Calculated properties

| compound | symmetry | system | method | remark | result | experiment |
|---|---|---|---|---|---|---|
| trilithium tantalate | Pmn21 | - | PBEsol+D3(BJ) | - | mean electronic relative permittivity 3.188; long-wavelength refractive index (mean over directions) 1.785 | - |
| Cs4CdAsP | R3m | - | PBEsol | doubtful | mean electronic relative permittivity 5.511; long-wavelength refractive index (mean over directions) 2.348 | - |
| cubic zinc telluride | - | (001) plane strained biaxially by +1.5% | PBE | doubtful | mean electronic relative permittivity 9.352 | unstrained ZnTe (F-43m): electronic permittivity 7.28 |
| SrZnPF | P4/nmm | - | PBEsol | doubtful | mean electronic relative permittivity 7.485; long-wavelength refractive index (mean over directions) 2.736 | - |
| HfSiC2 | P3m1 | -1% biaxial strain in the (11-20) plane | PBE | doubtful | mean electronic relative permittivity 13.38; long-wavelength refractive index (mean over directions) 3.658 | - |
| alpha-Si3N4 | P31c | - | r2SCAN | - | mean electronic relative permittivity 4.048 | Si3N4 (amorphous): electronic permittivity 4.2 |
| α-PbO2-type stannic oxide | - | uniaxial strain ε = -0.75% along [100] | PBEsol | doubtful | mean electronic relative permittivity 4.823; long-wavelength refractive index (mean over directions) 2.196 | unstrained SnO2 (P42/mnm): refractive index 1.997 (at 589 nm); unstrained SnO2 (rutile, P42/mnm): electronic permittivity 3.9 |
| indium gallium aluminum arsenide (InGa2Al3As6) | P31m | - | PBE | doubtful | mean electronic relative permittivity 12.06; long-wavelength refractive index (mean over directions) 3.473 | - |
| Ga2PAs | P-4m2 | +2.25% shear deformation between [110] and [001] | PBE | doubtful | mean electronic relative permittivity 12.86; long-wavelength refractive index (mean over directions) 3.586 | - |
| wurtzite gallium(III) nitride | P63mc | - | PBE | - | mean electronic relative permittivity 5.760; long-wavelength refractive index (mean over directions) 2.400 | electronic permittivity 5.35, refractive index 2.5 (298 K) |
| sodium metaantimonite | P4mm | - | LDA | - | mean electronic relative permittivity 6.599; long-wavelength refractive index (mean over directions) 2.569 | - |
| CuPt-ordered GaAlAs2 | - | - | PBE | doubtful | mean electronic relative permittivity 12.37 | - |
| Al4PAs2Sb | Pmm2 | uniaxial strain ε = +1.6% along [100] | PBEsol | doubtful | mean electronic relative permittivity 10.17 | - |
| titanium nitride fluoride | F-43m | using the HfNF cell parameters | PBEsol | - | mean electronic relative permittivity 11.50; long-wavelength refractive index (mean over directions) 3.391; birefringence (extraordinary less ordinary index) 0.000 | - |
| CsCl-type rubidium iodide | Pm-3m | under an applied pressure of 1 GPa | PBE | - | mean electronic relative permittivity 3.282 | RbI (rock salt, Fm-3m) at ambient pressure: electronic permittivity 2.7 |
| sodium magnesium arsenide (NaMgAs) | P4/nmm | - | PBEsol | doubtful | mean electronic relative permittivity 8.236; long-wavelength refractive index (mean over directions) 2.870 | - |
| SnSSe | P63mc | +1.6% biaxial strain in the (0001) plane, other dimensions held | PBE+D3(BJ) | doubtful | mean electronic relative permittivity 10.28 | - |
| defect chalcopyrite mercury selenogallate | I-4 | uniaxial strain ε = -0.75% along [001] | PBEsol | doubtful | mean electronic relative permittivity 9.052; long-wavelength refractive index (mean over directions) 3.009 | - |
| lithium fluoride | Fm-3m | - | RPBE+D3 | - | mean electronic relative permittivity 1.994; long-wavelength refractive index (mean over directions) 1.412; birefringence (extraordinary less ordinary index) 0.000 | electronic permittivity 1.92 (square of refractive index), refractive index 1.3832 (at 1500 nm, 296.75 K) |
| trigonal Se | P3221 | -1.2% biaxial strain in the (10-10) plane | PBE+D3(BJ) | doubtful | mean electronic relative permittivity 21.20 | unstrained Se (trigonal, P3121): electronic permittivity 12 (along c, far-infrared reflectivity) |
| vanadium cobalt silicide (VCoSi) | F-43m | - | PBEsol | doubtful | mean electronic relative permittivity 27.68; long-wavelength refractive index (mean over directions) 5.261 | - |
| tetragonal lithium metaborate | - | - | LDA | - | mean electronic relative permittivity 2.962; long-wavelength refractive index (mean over directions) 1.721; birefringence (extraordinary less ordinary index) 0.020 | - |
| wurtzite cadmium(II) sulfide | P63mc | - | LDA | doubtful | mean electronic relative permittivity 6.587; long-wavelength refractive index (mean over directions) 2.566 | electronic permittivity 5.23, refractive index 2.529 (wurtzite) |
| HfZrS3Se | P3m1 | - | PBE+D3(BJ) | doubtful | mean electronic relative permittivity 11.08; long-wavelength refractive index (mean over directions) 3.329 | - |